With DFT-PBEsol, we obtain for YFeGeH (space group No. 129) a largest atomic moment of 1.43 μB, a magnetisation of 0.00 T, a size of the spin polarisation at Fermi level of 0.00 % and a lead of parallel spins over the best other order of -29 meV per magnetic atom.
Calculations on Li2La2Ge3 (space group No. 63) with DFT-r2SCAN yield a volume of 22 Å³ per atom. Experimentally, Li2La2Ge3 (Cmcm) has a volume of 21.55 Å³/atom (200 K, diffraction).
Calculations on Fe3CoAl4 (space group I4/mmm) with DFT-r2SCAN yield a density of 5.67 g/cm³, an energy above competing phases of 34 meV/atom, a cohesive energy of 4.42 eV/atom and a states at Fermi level of 0.20 per eV per atom.
Calculations on ordered Zr0.25Ti0.75N (space group No. 65) with DFT-r2SCAN yield a bulk modulus of 282 GPa.
With r²SCAN+rVV10, we obtain for CuPtS2 (space group No. 141) a volume of 15 Å³ per atom.
With r²SCAN+U+rVV10, we obtain for CrTiF8 (space group I41/a) (remark: the magnetic order is undecided) a largest atomic moment of 1.55 μB, a magnetisation of 0.00 T and a lead of parallel spins over the best other order of 0.0 meV per magnetic atom.
With r²SCAN+U, we obtain for Ba2MnF7 (space group No. 108) a calculated band gap of 2.2 eV.
Calculations on Bi2Ni2O5 (space group No. 14) with r²SCAN+U+rVV10 yield a net moment of 0.0 μB per atom.
Calculations on Al3SbO6 (space group No. 147) with r²SCAN+rVV10 yield an energy of formation of -2.9 eV per atom.
Calculations on NiSb2O4 (space group No. 14) with r²SCAN+U+rVV10 yield a density of 5.58 g/cm³.
Calculations on Mn3FeRuW3O16 (space group C2) with r²SCAN+U (remark: the magnetic order is undecided) yield a net moment of 0.7 μB per atom.
With r²SCAN+U, we obtain for TiO (space group No. 221) a density of 4.65 g/cm³, an energy above competing phases of 133 meV/atom and a states at Fermi level of 0.20 per eV per atom. As measured, TiO (phase not stated) has a density of 4.88 g/cm³.